First-principles data

PNO2F6 [C2/m], at 2 GPa by rVV10 (remark: without LO-TO splitting) -> highest Γ-point phonon frequency 2310 1/cm
ordered Mg<sub>2.5</sub>Cd<sub>0.5</sub>Zn<sub>2</sub>Sn [I4/mmm], +2.4% biaxial strain in (001), no Poisson relaxation by PET-OMat-S (machine-learned potential) (remark: without LO-TO splitting) -> highest Γ-point phonon frequency 209 1/cm
HfZrVN<sub>2</sub> [R3m] by GGA-PBEsol (remark: without LO-TO splitting) -> highest Γ-point phonon frequency 547 1/cm
Y2ScGaN4 [R3m] by PET-OMAD-S+D3(BJ) (machine-learned potential) (remark: without LO-TO splitting) -> highest Γ-point phonon frequency 640 1/cm
TiIrPtAu [Pmmm], on the lattice of TiIrPtNi by r²SCAN (remark: without LO-TO splitting) -> highest Γ-point phonon frequency 271 1/cm
Ca<sub>2</sub>PdRh [Fm-3m] by PET-OMat-S (machine-learned potential) (remark: without LO-TO splitting) -> highest Γ-point phonon frequency 207 1/cm
CuIr<sub>3</sub> [Cmmm], +1.2% [100] uniaxial strain by PET-OMat-S (machine-learned potential) (remark: without LO-TO splitting) -> highest Γ-point phonon frequency 209 1/cm
MnFeAl<sub>2</sub> [P4/mmm], ε<sub>biax</sub> = +1% in the (100) plane by GGA-PBEsol (remark: without LO-TO splitting) -> highest Γ-point phonon frequency 346 1/cm
FeMn [Pm-3m] by HSE (remark: doubtful; without LO-TO splitting) -> highest Γ-point phonon frequency 237 1/cm
Au<sub>3</sub>Cu<sub>5</sub> [Cmmm] by r²SCAN (remark: without LO-TO splitting) -> highest Γ-point phonon frequency 205 1/cm
CrFeCoPb [F-43m], at the lattice parameters of CrFeCoGe by GGA-PBEsol (remark: without LO-TO splitting) -> highest Γ-point phonon frequency 313 1/cm
pyrite-type PtSb2 [Pa-3], -2.25% biaxial strain in the (001) plane, other dimensions held by GGA-PBEsol (remark: without LO-TO splitting) -> highest Γ-point phonon frequency 212 1/cm; vs experiment: unstrained PtSb2 (Pa-3): highest zone-centre phonon 202 cm⁻¹ (single crystal, 295 K, far-infrared reflectivity)
CdIn<sub>2</sub>GeO<sub>6</sub> [R3] by r²SCAN (remark: without LO-TO splitting) -> highest Γ-point phonon frequency 650 1/cm
LaMgAg<sub>2</sub>In<sub>2</sub> [P-3m1] by HISS (remark: without LO-TO splitting) -> highest Γ-point phonon frequency 188 1/cm
NbV<sub>2</sub>SiC<sub>4</sub> [P3m1] by HSE (remark: without LO-TO splitting) -> highest Γ-point phonon frequency 766 1/cm
KLi4CuO2Se [P4/mmm] by GGA-PBEsol (remark: without LO-TO splitting) -> highest Γ-point phonon frequency 674 1/cm
Ba<sub>2</sub>RuInO<sub>6</sub> [Fm-3m], ε<sub>biax</sub> = +1.5% in the (111) plane by SevenNet-0 (machine-learned potential) (remark: not the ground state; without LO-TO splitting) -> highest Γ-point phonon frequency 682 1/cm
Si3C [Imm2] by GGA-PBEsol (remark: without LO-TO splitting) -> highest Γ-point phonon frequency 657 1/cm
ZrCdNAs [R-3m] by PET-OMat-S (machine-learned potential) (remark: without LO-TO splitting) -> highest Γ-point phonon frequency 540 1/cm
BaS<sub>2</sub> [Immm], ε<sub>biax</sub> = +1.2% in the (010) plane by GAM (remark: without LO-TO splitting) -> highest Γ-point phonon frequency 533 1/cm; vs experiment: BaS2 (C2/c): highest zone-centre phonon 474 cm⁻¹ (nanostructure, Raman)
In<sub>5</sub>NAs<sub>4</sub> [R3m] by PET-OMAD-S (machine-learned potential) (remark: without LO-TO splitting) -> highest Γ-point phonon frequency 495 1/cm
SrAl2O4 [C2], -1.5% biaxial strain in the (010) plane by GGA-PBEsol (remark: without LO-TO splitting) -> highest Γ-point phonon frequency 902 1/cm
Cu<sub>2</sub>HgSiSe<sub>4</sub> [I-42m] by GGA-PBEsol (remark: without LO-TO splitting) -> highest Γ-point phonon frequency 400 1/cm
GaBrI<sub>2</sub> [Cm] by HSE06+D3 (remark: without LO-TO splitting) -> highest Γ-point phonon frequency 303 1/cm